| Formula | Symmetry | System | Theory | Remark | Result | measured |
|---|---|---|---|---|---|---|
| C5Si4Ti | #160 | +1% biaxial strain in the (0001) plane | mBJ | - | me* 0.79 m_0 | - |
| Ga4N6ScY | #8 | - | DFT (PBEsol) | - | V/N 12.7 Å³/atom | - |
| HfN8Si5 | #6 | - | GFN1-xTB (tight binding) | without LO-TO splitting | top zone-centre optical mode 964 cm^-1 | - |
| cubic SrTiO3 | Pm-3m | +1% uniaxial strain along [110] | DFT (PBEsol) | - | lowest Γ-point phonon frequency excluding acoustic modes (imaginary reported as negative) -108.5 cm^-1; average high-frequency dielectric constant 6.390 | unstrained SrTiO3 (Pm-3m): electronic permittivity = 6.1 (refractive index squared) |
| Be3Ga | #187 | - | DFT (PBEsol) | doubtful | Fermi velocity averaged over the Fermi surface 11.66 10⁵ m/s | - |
| YNbO4 | Cmmm | at 1.5 GPa | DFT (PBEsol) | - | theoretical min. direct gap 2.487 eV | YNbO4 (monoclinic fergusonite, C2/c) at ambient pressure: band gap = 4.56 eV (powder, 300 K, diffuse reflectance) |
| AgCu2In2Ni | #187 | - | DFT (PBE) | - | enthalpy of formation 0.10 eV/atom | - |
| Nb2O5 | Pbam | - | DFT (r2SCAN) | without LO-TO splitting | top zone-centre optical mode 991 cm^-1 | Nb2O5 (H, P2/m): highest zone-centre phonon = 995 cm⁻¹ (298 K) |
| CNNb2 | #166 | - | WC | - | near-Fermi-level density of states (DOS, window half-width ≈ 0.2 eV) 0.312 states/eV per atom; Fermi velocity averaged over the Fermi surface 7.221 10⁵ m/s | - |
| F4HgMg | #65 | +1.6% biaxial strain in the (100) plane | DFT (PBE) | doubtful | lowest Γ-point phonon frequency excluding acoustic modes (imaginary reported as negative) 54.24 cm^-1 | - |
| Mg4Se5Zn | #87 | - | MACE-MPA-0 (machine-learned potential) | - | enthalpy of formation -1.08 eV/atom | - |
| LiPbSn | P63/mmc | - | DFT (LDA) | - | enthalpy of formation -0.15 eV/atom | - |
| Pt7Sb | #225 | - | DFT (PBEsol) | - | ρ 19.75 g/cm3; mean nearest-neighbour distance 2.806 Å; lattice parameter a 7.938 Å; average of the 12 shortest interatomic distances from the Sb site 2.806 Å | - |
| Zr2Nb4C3N3 | P3m1 | +2.4% biaxial strain in the (10-10) plane | DFT (PBE) | - | near-Fermi-level density of states (DOS, window half-width ≈ 0.4 eV) 0.326 states/eV per atom; energy difference ΔE with respect to the unstrained lattice 22.27 meV/atom; mean in-plane stress σ∥ (positive = tensile) 12.77 GPa | - |
| Bi2P2Se3 | #166 | - | DFT (PBEsol) | - | near-Fermi-level density of states (DOS, window half-width ≈ 0.2 eV) 0.270 states/eV per atom | - |
| Al2AsIn2N5 | #160 | - | PET-OMat-S (machine-learned potential) | - | isotropic shear modulus μ (Hill approximation) 49.78 GPa; isotropic Young's modulus in the Voigt–Reuss–Hill (VRH) scheme 132.2 GPa; c11 202.8 GPa; c12 110.3 GPa; c13 83.23 GPa; c33 194.2 GPa | - |
| BiSb5Se2Te7 | - | 2D slab | hybrid DFT (HSE06) | doubtful | E_vac − E_VBM 5.46 eV | - |
| S2SeZn3 | #146 | - | PBE+D3 | - | reciprocal of the direction-averaged inverse hole effective mass 0.372 m_0 | - |
| Ba2ZnTeO6 | Fm-3m | - | PET-OMat-S (machine-learned potential) | - | V/N 14.1 Å³/atom | - |
| GePd4Pt | #187 | on the lattice of Co4PtGe | DFT (PBEsol) | - | near-Fermi-level density of states (DOS, window half-width ≈ 0.2 eV) 0.564 states/eV per atom | - |
| C2Ge2Si3Sn | #6 | at 15 GPa | GFN1-xTB (tight binding) | doubtful: it relaxed to a cell whose proportions differ from the given one's by over 8% | V/N 14.2 Å³/atom | - |
| MgO2 | Fm-3m | - | DFT (PBE) | - | V/N 10.2 Å³/atom | - |
| RuMoN2 | P-3m1 | - | PBE+SOC | - | near-Fermi-level density of states (DOS, window half-width ≈ 0.2 eV) 0.850 states/eV per atom | - |
| AsIn3Sb2 | #139 | -4.5% biaxial strain in the (001) plane | SevenNet-0 (machine-learned potential) | - | energy difference ΔE with respect to the unstrained lattice 29.30 meV/atom; mean in-plane stress σ∥ (positive = tensile) -2.400 GPa | - |